DFT results

* AlMnF5 [#71], +2.4% biaxial strain parallel to (100): r2SCAN magnetic moment 0.7 μB/atom
* CdHgTe2 [Pmm2]: MACE-MPA-0 (machine-learned potential) lowest optical phonon at the zone centre (negative if imaginary) 21.41 cm⁻¹
* SrBePH [P3m1]: PBEsol electron effective mass 0.79 m_e
* γ-TaNO, -1.6% biaxial strain parallel to (001): PBEsol volume 13 Å³/atom [lab value: unstrained TaNO (C2/m): volume = 13.51 Å³/atom (diffraction)]
* ordered In0.6Ga0.2Al0.2N [#8]: r2SCAN lowest optical phonon at the zone centre (negative if imaginary) 86.08 cm⁻¹
* Be2MgS3 [#9]: PBEsol bulk modulus 81 GPa
* BiScSr2O6 [#148]: HSE06 theoretical smallest direct gap 3.966 eV
* NbWS2Te2 [P3m1]: r2SCAN (remark: doubtful: it includes the strain energy of another functional's geometry) formation energy -0.6 eV/atom
* GaMg3C [#221]: vdW-DF2 density of states within about 0.2 eV of the Fermi level 0.361 states/eV per atom
* Ga3PtBa [#107]: r2SCAN+D3(BJ) volume 21 Å³/atom
* TiZnCu2S4 [#121]: r2SCAN formation energy -0.9 eV/atom
* GaIn2Zr [#123]: PET-OMAD-S (machine-learned potential) volume 20 Å³/atom
* CoC2N2S2 [#12], at a pressure of 1 GPa: LDA largest spin moment on one atom 0.603 μB [lab value: CoC2N2S2 (C2/m) at ambient pressure: ordered moment = 3.018 μB (for Co, 1.5 K, powder neutron diffraction)]
* RuCu2Ti [F-43m]: RPA@PBEsol (remark: doubtful: it includes the strain energy of another functional's geometry) formation energy -0.1 eV/atom
* Tl2SeBr6 [I4/m]: PBEsol volume 30 Å³/atom
* ScYN2 [#59]: PBEsol volume 13 Å³/atom